First-principles data

Ni3Si (Pm-3m) by r2SCAN+rVV10 -> magnetization M 0.00 μ_B/atom
SCOC (I4/mmm, No. 139) by LDA -> magnetization M 0.00 μ_B/atom
spinel CdSc2S4 by r2SCAN0 -> ΔHf -1.94 eV atom⁻¹
L12 TiRh3 by HSE06+D3 -> mean atomic volume 13.2 Å3/atom [measured: volume 13.96 Å³/atom (diffraction)]
Cd1 Cs2 Ge3 S8 (P2_12_12_1, No. 19) by HSE06 -> unit-cell edge length a 7.558 angstrom, b-axis lattice constant 13.585 angstrom, lattice constant c 17.248 angstrom [measured: a = 7.419, b = 12.51, c = 17.084 Å (293 K, diffraction, on the paper's own axes)]
rock salt rubidium fluoride by r2SCAN+rVV10 (remark: without LO-TO splitting) -> highest-frequency Γ mode without LO–TO splitting 168 cm-1 [measured: highest zone-centre phonon 156 cm⁻¹ (far-infrared reflection)]
lanthanum nickel dicarbide (Amm2, No. 38) by r²SCAN -> cohesive energy 6.29 eV atom⁻¹
La4Ni3O10 (Cmce) by PBEsol -> m_spin(Ni) 0.35 Bohr magnetons
C15 LuFe2 (Fd-3m) by r2SCAN+D4 -> ΔHf -0.05 eV atom⁻¹
O20 P5 Rb3 Ti3 (Pca2_1, No. 29) by MS2 -> unit-cell edge length a 18.355 angstrom, b-axis lattice constant 6.314 angstrom, lattice constant c 14.838 angstrom [measured: a = 18.297, b = 6.304, c = 14.794 Å (orthorhombic, single crystal, 296.15 K, single-crystal XRD, on the paper's own axes)]
D024 TiNi3 by vdW-DF2 -> unit-cell edge length a 5.222 angstrom, lattice constant c 8.524 angstrom [measured: a = 5.093, c = 8.32 Å (DO24)]
D024 ZrPd3 (P63/mmc) by MS2 -> mean atomic volume 15.8 Å3/atom [measured: volume 15.74 Å³/atom (diffraction)]
K2NiF4-type SRO214 by AM05 -> magnetization M 0.04 μ_B/atom
lithium perchlorate (Pnma, No. 62) by LDA -> ΔHf -0.94 eV atom⁻¹ [measured: formation enthalpy -0.6581 eV/atom (298.15 K, evaluated thermochemical table)]
B1 silver monobromide by PBE+D3 -> compression modulus 47 GPa [measured: bulk modulus 40.5 GPa (rock salt, single crystal, 300 K, adiabatic, from single-crystal elastic constants, ultrasonic pulse)]
cubic scandium(III) fluoride by r2SCAN+rVV10 -> ΔHf -4.27 eV atom⁻¹ [measured: formation enthalpy -1629.2 kJ/mol (298 K)]
grossular (Ca3Al2Si3O12) by optB88-vdW -> ΔHf -3.32 eV atom⁻¹ [measured: formation enthalpy -6646.2 kJ/mol (grossular, 298 K)]
Heusler Ni2TiGa by LDA -> m_spin(Ni) 0.00 Bohr magnetons, m_spin(Ti) 0.00 Bohr magnetons
Ti2GeC MAX phase (P6_3/mmc, No. 194) by vdW-DF-cx -> elastic stiffness coefficient c33 308 GPa, elastic stiffness coefficient c44 129 GPa, elastic stiffness coefficient c66 110 GPa
K2Mn(SO4)2·2H2O (P-1), on the r2SCAN+U structure by r2SCAN0 -> calculated direct band gap 7.29 eV
pyrite-type osmium diselenide by MS2 -> unit-cell edge length a 5.935 angstrom [measured: a = 5.93 Å (C2 (pyrite type))]
antifluorite dipotassium telluride, lattice parameters and atomic positions from r2SCAN+rVV10 by HSE06 -> calculated energy band gap 3.00 eV
skutterudite cobalt triarsenide by HSE06 (remark: without LO-TO splitting) -> highest-frequency Γ mode without LO–TO splitting 340 cm-1
tetragonal zirconium(IV) oxide by HSE06 -> low-frequency dielectric constant 53.2 [measured: static permittivity 26 (tetragonal, ceramic, 298 K, at 100 kHz)]